First-principles data

* InGa2AlSb4 in Amm2, -3% biaxial strain in the (100) plane, other dimensions held: MACE-MPA-0 (machine-learned potential) lowest optical-branch frequency at the BZ center (negative for an imaginary mode) 35.82 cm⁻¹
* In₂Au₃As₅ in R3m, #160: MACE-MPA-0 (machine-learned potential) lowest optical-branch frequency at the BZ center (negative for an imaginary mode) 17.64 cm⁻¹
* CdSnZn₂Te₄ in I4̄, #82, uniaxially strained by +1.5% along [001], zero transverse strain: HSE06 lowest optical-branch frequency at the BZ center (negative for an imaginary mode) 33.78 cm⁻¹
* NiAuPb₂ in P3̄m1, #164, (101̄0) plane strained biaxially by -3.6%, remaining dimensions unchanged: PET-MAD-S 1.6 (machine-learned potential) lowest optical-branch frequency at the BZ center (negative for an imaginary mode) 82.83 cm⁻¹
* chalcopyrite AgFeSe₂: HISS lowest optical-branch frequency at the BZ center (negative for an imaginary mode) 34.89 cm⁻¹
* YCuOTe in P4/nmm, #129: HSE06 lowest optical-branch frequency at the BZ center (negative for an imaginary mode) 57.72 cm⁻¹
* V₃Mo₃Au₂ in R32, #155: PET-OMat-S (machine-learned potential) lowest optical-branch frequency at the BZ center (negative for an imaginary mode) 74.58 cm⁻¹
* ordered CdS₀.₄Se₀.₆ in R3m, #160, -1% equibiaxial strain in (0001): PET-OMat-S (machine-learned potential) lowest optical-branch frequency at the BZ center (negative for an imaginary mode) 25.63 cm⁻¹
* RhPt in P4/mmm: vdW-DF-cx lowest optical-branch frequency at the BZ center (negative for an imaginary mode) 162.8 cm⁻¹
* La3PAs2 in Immm: HSE06 lowest optical-branch frequency at the BZ center (negative for an imaginary mode) 96.53 cm⁻¹
* Sc₂SbO₂ in I4/mmm, #139: MACE-MPA-0 (machine-learned potential) lowest optical-branch frequency at the BZ center (negative for an imaginary mode) 67.41 cm⁻¹
* NiAu₂Zn in P4mm, #99: PBEsol lowest optical-branch frequency at the BZ center (negative for an imaginary mode) 70.81 cm⁻¹
* Ruddlesden–Popper Sr₃Ti₂O₇, +0.75% shear, axes [100] and [001]: r²SCAN lowest optical-branch frequency at the BZ center (negative for an imaginary mode) 85.65 cm⁻¹, relative permittivity εr (electronic contribution, averaged over directions) 4.904, directionally averaged long-wavelength refractive index 2.214; vs experiment: unstrained Sr3Ti2O7 (I4/mmm): electronic permittivity 4.7 (powder, infrared reflectivity fit)
* Hg₄BeSeTe₄ in R3m, #160: PET-OMAD-S (machine-learned potential) lowest optical-branch frequency at the BZ center (negative for an imaginary mode) 13.65 cm⁻¹
* monoclinic dicopper tin trisulfide, [001] axis strained uniaxially by -0.5%: PBEsol lowest optical-branch frequency at the BZ center (negative for an imaginary mode) 54.53 cm⁻¹
* Sc₂NO in R3̄m, #166: HSE06 lowest optical-branch frequency at the BZ center (negative for an imaginary mode) 242.2 cm⁻¹
* CdHgZn₄Te₆ in P3m1, #156: PBEsol lowest optical-branch frequency at the BZ center (negative for an imaginary mode) 18.37 cm⁻¹
* LaAg₂Ga₂ in I4/mmm, #139: PET-MAD-S 1.6 (machine-learned potential) lowest optical-branch frequency at the BZ center (negative for an imaginary mode) 68.31 cm⁻¹
* InGa₅Sb₆ in P3m1, #156, -2% equibiaxial strain in (101̄0): PET-OMat-S (machine-learned potential) lowest optical-branch frequency at the BZ center (negative for an imaginary mode) 24.00 cm⁻¹
* Ta3W2Co in P4/mmm, on the lattice of Ta3W2Mo: PBEsol lowest optical-branch frequency at the BZ center (negative for an imaginary mode) 65.05 cm⁻¹
* In4Sb3P in Cm: BEEF-vdW lowest optical-branch frequency at the BZ center (negative for an imaginary mode) 25.32 cm⁻¹
* BiTeF in R3̄m, #166: PBEsol lowest optical-branch frequency at the BZ center (negative for an imaginary mode) -84.36 cm⁻¹
* Co2Si in Fm-3m, -2% biaxial strain in the (001) plane: PBEsol lowest optical-branch frequency at the BZ center (negative for an imaginary mode) 235.7 cm⁻¹
* Cs₂SeF₂Cl₄ in I4/mmm, #139, [110] axis strained uniaxially by +0.75%: PBEsol lowest optical-branch frequency at the BZ center (negative for an imaginary mode) -29.14 cm⁻¹, relative permittivity εr (electronic contribution, averaged over directions) 3.050, directionally averaged long-wavelength refractive index 1.746
* MoRu in P6̄m2, #187: r²SCAN lowest optical-branch frequency at the BZ center (negative for an imaginary mode) 131.8 cm⁻¹, phonon-limited in-plane resistivity ρab at 300 K 17.07 μΩ-cm, e-ph resistivity at 300 K (I ∥ c) 19.62 μΩ-cm, electron-phonon coupling parameter 0.804, electron mean free path λ (300 K) 4.034 nm
* zincblende beryllium monosulfide, +2% equibiaxial strain in (110): r²SCAN lowest optical-branch frequency at the BZ center (negative for an imaginary mode) 516.9 cm⁻¹, direction-averaged lattice contribution to the thermal conductivity at 300 K 118.8 W/m-K, Tr(κL)/3 at 300 K with zero isotopic mass variance 127.4 W/m-K
* In₂Al₃As₄Sb in R3m, #160: PBEsol lowest optical-branch frequency at the BZ center (negative for an imaginary mode) 32.46 cm⁻¹, direction-averaged lattice contribution to the thermal conductivity at 300 K 14.61 W/m-K, phonon thermal conductivity κph in the plane normal to c at 300 K 17.30 W/m-K, Tr(κL)/3 at 300 K with zero isotopic mass variance 14.65 W/m-K
* CdZn₄Se₂Te₃ in R3m, #160, uniaxially strained by +2% along [11̄00], zero transverse strain: HSE06 lowest optical-branch frequency at the BZ center (negative for an imaginary mode) 27.91 cm⁻¹
* Bi₂Se₂IBr in Pm, #6: HSE06+D3 lowest optical-branch frequency at the BZ center (negative for an imaginary mode) 38.93 cm⁻¹
* WCo₃Si₄ in R3, #146: PBEsol lowest optical-branch frequency at the BZ center (negative for an imaginary mode) 129.5 cm⁻¹
* lithium rubidium sulphate (RbLiSO₄) in F4̄3m, #216: SevenNet-0 (machine-learned potential) lowest optical-branch frequency at the BZ center (negative for an imaginary mode) -89.99 cm⁻¹
* MgCdSTe in P3m1, #156, [0001] axis strained uniaxially by +0.5%: optPBE-vdW lowest optical-branch frequency at the BZ center (negative for an imaginary mode) 39.18 cm⁻¹